Computed values

N at the asymmetric 52.2° grain boundary (3 -4 0)/(2 -11 10) (Σ75) in bcc W, lowest arrangement found, 2.66 solute atoms per nm² | LAK + Landauer transport (remark: the same calculation in r2SCAN missed its lab check on pure metals' clean boundaries) | RA_doped − RA_clean 0.030 fΩ m² | RA product 2.04 fΩ m² | R̄ (incident from (3 $\bar{4}$ 0) grain) 59.2 % | R̄ (incident from (2 $\bar{1}$1 10) grain) 59.0 % | Landauer conductance divided by cross-sectional area 0.2898 ×10¹⁵ S/m²
Ir$_{2}$Al$_{9}$ (space group P2$_{1}$/c), r2SCAN-relaxed structure, a < b < c | r2SCAN + Boltzmann transport with a constant mean free path (remark: this method missed its lab check; a component's sign depends on the scattering that is assumed) | low-field ordinary Hall constant at 295 K, averaged over field directions (positive if hole-like) 2.52 ×10⁻¹⁰ m³/C
amorphous InGaZnO$_{4}$ with a low mass density of 4.75 g cm⁻³, O atom (neighbours Zn at 1.86 Å (which has 4 O), In at 2.11 Å (5 O), In at 2.17 Å (3 O); 2.92 Å from the defect) at an O vacancy holding one H (charge -1; as H on metal; the missing O was bonded to 2 In, 1 Ga and 1 Zn; nearest metals Zn at 2.1 Å, Ga at 2.2 Å, In at 2.6 Å, Ga at 3.2 Å and In at 3.2 Å) | HSE06 on r2SCAN geometries (remark: such values missed their lab check; a learned potential made the glass; it may ionize in a larger cell; metals trap two of the electrons, and in HSE06 such forms are almost never as stable as charge +1; includes a lasting rearrangement of the glass) | ¹⁷O quadrupole coupling C_Q (eQV_zz/h) 4.65 MHz | quadrupolar asymmetry parameter η$_{Q}$ 0.07
gaseous CH3CF2CH3, name: 2,2-difluoropropane | ωB97M-V without VV10//ωB97X-D3(BJ) | magnitude of the dipole moment 2.42 D | static electronic polarizability (α$_{xx}$ + α$_{yy}$ + α$_{zz}$)/3 6.15 Å^3
interstitial C at the coincidence interface of tetragonal MoSi2(110) with N-terminated wurtzite AlN(000-1), 1 solute per 0.71 nm², 4:9 surface unit cell match, twist angle 0.1°, AlN strain -2.8% and -3.1% | GGA-PBEsol (remark: not checked against measurements; an idealized interface, with no sites tried inside the AlN) | interstitial segregation energy from bulk MoSi$_{2}$ at the lowest-energy segregation site (negative if exothermic) -3.37 eV
substitutional O on the Se site in a freestanding puckered GeSe monolayer | HSE06 (remark: one charge is never the lowest in HSE06 (negative U); an unsure charge correction; a charge is only barely stable; such values missed their lab check) | (−/2−) level relative to the valence band maximum 1.74 eV | (−/2−) level's depth below the conduction band minimum 0.17 eV | vacuum-referenced (-1/-2) charge transition level -3.37 eV
B$_{2}$H$_{6}$ adsorbate on the clean (111) surface of iridium, coverage 0.98 per nm², reacted: split into B2H3 (on Ir) and 3 × H (on Ir), 4 B-H bonds opened | rev-vdW-DF2 (remark: the same calculation in r2SCAN+rVV10 missed its lab check) | reactive adsorption energy relative to the gas-phase molecule (negative = exothermic) -2.78 eV
amorphous phase of In-Ga-Zn-O with 5:1:3 cation stoichiometry, O atom (neighbours In at 2.12 Å (which has 6 O), In at 2.12 Å (4 O), In at 2.14 Å (4 O), In at 2.23 Å (6 O); 2.61 Å from the defect) at an O vacancy (charge +1; the missing O was bonded to 4 In; nearest metals In at 2.0 Å, In at 2.3 Å, In at 2.4 Å, In at 2.6 Å and In at 3.7 Å) | r²SCAN (remark: not checked against measurements; a learned potential made the glass; it may ionize in a larger cell; this form is never the stable one in HSE06) | A$_{iso}$(¹⁷O) -68.1 MHz | smallest-magnitude principal value of the ¹⁷O hyperfine tensor -56.0 MHz | ¹⁷O hyperfine coupling A$_{yy}$ (intermediate-magnitude principal value) -56.3 MHz | largest-magnitude ¹⁷O A-tensor principal component -92.1 MHz
β-ZrF$_{4}$ ($\bar{1}$11) surface, reaction Zr* + F* + Hacac(g) → Zr(acac)* + HF(g) at a top Zr atom (originally bonded to 6 F), cell area 1.80 nm² | r2SCAN+rVV10 (remark: not checked against measurements) | ΔE$_{uptake}$ of the ligand -0.40 eV
CH$_{3}$N/Ni(111) adsorption system | RPBE//rev-vdW-DF2 (remark: the same calculation in rev-vdW-DF2 missed its lab check) | formation energy E$_{f}$ with respect to gaseous CH$_{4}$, NH$_{3}$ and H$_{2}$ 1.26 eV
wurtzite InN (space group P6$_{3}$mc), mean over all directions | r2SCAN + Boltzmann transport (3- and 4-phonon and isotope scattering) (remark: only informally compared with measurements) | κ$_{L}$ at 200 K 205 W m⁻¹ K⁻¹ | κ$_{L}$ at room temperature 118 W m⁻¹ K⁻¹ | κ$_{L}$ at 400 K 80.7 W m⁻¹ K⁻¹ | κ$_{L}$ at 600 K 47.8 W m⁻¹ K⁻¹; vs lab value: thermal conductivity = 120 W/(m K) (295 K)
SnO + I⁺ + 2e⁻ channel in the electron ionization of gas-phase SnOI | r2SCAN-D4//ωB97X-D3(BJ) (remark: not checked against measurements) | thermochemical onset at 0 K 11.36 eV
Cu (space group Fm-3m), interstitial F at the 1/2⟨110⟩ edge dislocation, Burgers vector 1/2⟨110⟩, line along ⟨112⟩, glide plane (111), one defect per 8.7 Å of line | GGA-PBEsol (remark: the same calculation in r2SCAN missed its lab check) | segregation energy to the dislocation, sign chosen so that positive means attraction 1.12 eV
Si dangling bond (backed by three N) near the interface of SiO2 on Si3N4, z = 6.8 Å into amorphous Si$_{3}$N$_{4}$, with z = 0 at interface 1 | HSE06 (remark: one site in one model; the glass itself may hold the carrier; this method missed its lab check) | defect level (+1/-1) above E$_{V}$ of a-Si$_{3}$N$_{4}$ 3.46 eV
CH$_{2}$SH⁺ + CH$_{2}$SH + 2e⁻ channel in electron ionization of gaseous HSCH$_{2}$CH$_{2}$SH, parent molecule: 1,2-ethanedithiol | B2GP-PLYP-D3(BJ)//ωB97X-D3(BJ) (remark: not checked against measurements) | thermochemical onset at 0 K 10.74 eV
CH$_{3}$N* on Al/Ir-terminated IrAl(110) | rev-vdW-DF2 (remark: this method missed its lab check) | formation energy E$_{f}$ with respect to gaseous CH$_{4}$, NH$_{3}$ and H$_{2}$ 0.68 eV